SnGeSeTe (Pm), under +3.6% shear between [100] and [010] | r²SCAN+rVV10 | calculated smallest direct gap: 0.796 eV
TaNbO$_{5}$ (Pmc2$_{1}$), (001) plane strained biaxially by -0.75% | PBE | hole mass (harmonic mean over directions): 4.449 m_e
antifluorite Mg$_{2}$Sn (Fm$\bar{3}$m) | SevenNet-0 (machine-learned potential) | bulk modulus: 37 GPa [measured: bulk modulus 41 GPa]
ScGaAl2N4 (P3m1) | LDA | formation energy: -1.54 eV/atom
antifluorite K2Se (Fm-3m) | r²SCAN+D3(BJ) | lowest optical phonon at the zone centre (negative if imaginary): 128.4 cm⁻¹
TaHf$_{5}$CN$_{5}$ (P3m1) | PET-OMAD-S (machine-learned potential) | formation energy: -1.67 eV/atom
WTiSSe$_{3}$ (P3m1) | GFN1-xTB (tight binding) | volume: 18.2 Å³/atom
PbSi$_{2}$N$_{4}$ (Cc) | PBE | volume: 12.1 Å³/atom
ScAl3O6 (R3) | WC (remark: doubtful: it includes the strain energy of another functional's geometry) | formation energy: -3.18 eV/atom
BAs, freestanding sheet | LDA (VWN) | calculated band gap: 0.76 eV
CsBr (Fm$\bar{3}$m), in the CsCl lattice | PBE+D3(BJ) | calculated smallest direct gap: 4.739 eV [measured: unstrained CsBr (Pm-3m): band gap 7.3 eV]
Pb$_{3}$Si$_{5}$ (Pmm2), +1% axial strain in the [100] direction | PBEsol | volume: 26.6 Å³/atom
GaN | MACE-MPA-0 (machine-learned potential) | shear modulus (Hill average): 102.0 GPa | Young's modulus (Hill average): 251.1 GPa | elastic constant C11: 309.8 GPa | elastic constant C12: 103.0 GPa | elastic constant C13: 56.23 GPa | elastic constant C33: 346.5 GPa [measured: shear modulus 123 GPa (isotropic average of measured elastic constants), Young's modulus 323 GPa (single crystal, 298 K), C11 390 GPa (single crystal, 300 K), C12 145 GPa (wurtzite), C13 106 GPa (wurtzite, single crystal, bulk), C33 398 GPa (wurtzite)]
PbSiCl$_{6}$ (C2), -1.2% axial strain in the [100] direction | HSE06@PBE | calculated band gap: 4.55 eV
BaCuGaH$_{6}$ (F$\bar{4}$3m) | PET-OMat-S (machine-learned potential) | volume: 11.9 Å³/atom
GaAl$_{2}$PAs$_{2}$ (P3m1), +1.5% axial strain in the [0001] direction | PBE | mean transverse strain: -0.273 %
CdMgGe$_{2}$O$_{6}$ (R3) | MACE-MPA-0 (machine-learned potential) | shear modulus (Hill average): 72.84 GPa | Young's modulus (Hill average): 189.3 GPa | elastic constant C11: 315.0 GPa | elastic constant C12: 135.0 GPa | elastic constant C13: 76.93 GPa | elastic constant C33: 237.9 GPa
gamma-InSe (R3m) | rev-vdW-DF2 | shear modulus (Hill average): 14.21 GPa | Young's modulus (Hill average): 36.10 GPa | elastic constant C11: 61.64 GPa | elastic constant C12: 19.21 GPa | elastic constant C13: 13.25 GPa | elastic constant C33: 33.24 GPa [measured: C33 36 GPa]
Mg$_{2}$ZnO$_{3}$ (P$\bar{3}$m1) | r²SCAN+D4 | volume: 9.4 Å³/atom
IrCo (R$\bar{3}$m), -0.8% axial strain in the [11$\bar{2}$0] direction | LDA (remark: not the ground state) | density of states within about 0.2 eV of the Fermi level: 1.484 states/eV per atom | mean Fermi velocity: 3.790 10⁵ m/s | spin polarisation near the Fermi level: -3.35 % | largest spin moment on one atom: 1.261 μB | energy relative to the unstrained cell: 1.362 meV/atom | uniaxial stress, positive in tension: -4.384 GPa
SnGeSe$_{2}$, freestanding sheet, in-plane ε$_{xx}$ = ε$_{yy}$ = +2.4% | rev-vdW-DF2 | mean distance to the nearest neighbour: 2.618 Å | height between the outermost atoms: 8.348 Å | shortest distance from Sn to its first shell of neighbours: 2.739 Å
TaNb$_{4}$N$_{5}$ (Cm), -2% axial strain in the [001] direction | PBEsol | density of states within about 0.2 eV of the Fermi level: 0.109 states/eV per atom | energy relative to the unstrained cell: 9.103 meV/atom | uniaxial stress, positive in tension: -13.44 GPa
Ga$_{2}$AlSbAs$_{2}$ (I$\bar{4}$m2) | r²SCAN | hole mass (harmonic mean over directions): 0.131 m_e
InB$_{7}$N$_{8}$ (Imm2) | LDA (remark: doubtful: it includes the strain energy of another functional's geometry) | formation energy: -0.74 eV/atom